{"compound": "Bi₂Eu", "space_group": "Cmcm, orthorhombic", "method": "DFT-r2SCAN", "total magnetic moment per atom [μB/atom]": 0.0}
{"compound": "VCs₂O₃", "space_group": "Cmcm, orthorhombic", "method": "r²SCAN+U", "total magnetic moment per atom [μB/atom]": 0.0}
{"compound": "GaMg₂Li", "space_group": "Fm3̄m, cubic", "method": "DFT-r2SCAN", "E_f [eV atom⁻¹]": -0.2}
{"compound": "t-sodium thioantimonate", "method": "an optimally tuned hybrid (PBE-based)", "tuned short-range Hartree–Fock exchange fraction [%]": 31.9, "spread Ω of the Wannier function used in the optimal tuning [Å²]": 1.94}
{"compound": "Be₄Co₃P", "space_group": "R3̄m, rhombohedral", "method": "DFT-r2SCAN", "remark": "the magnetic order is undecided", "total magnetic moment per atom [μB/atom]": 0.0}
{"compound": "Er₂Te₄O₁₁", "space_group": "C2/c, monoclinic", "method": "DFT-r2SCAN", "V/N [A^3/atom]": 14, "observed": "volume 14.23 Å³/atom (diffraction)"}
{"compound": "KAgHgSe2", "space_group": "Cmc21", "method": "r²SCAN+rVV10", "V/N [A^3/atom]": 28}
{"compound": "SrSO₄ (strontium sulfate)", "space_group": "Pmn2₁, orthorhombic", "method": "r²SCAN+rVV10", "total magnetic moment per atom [μB/atom]": 0.0}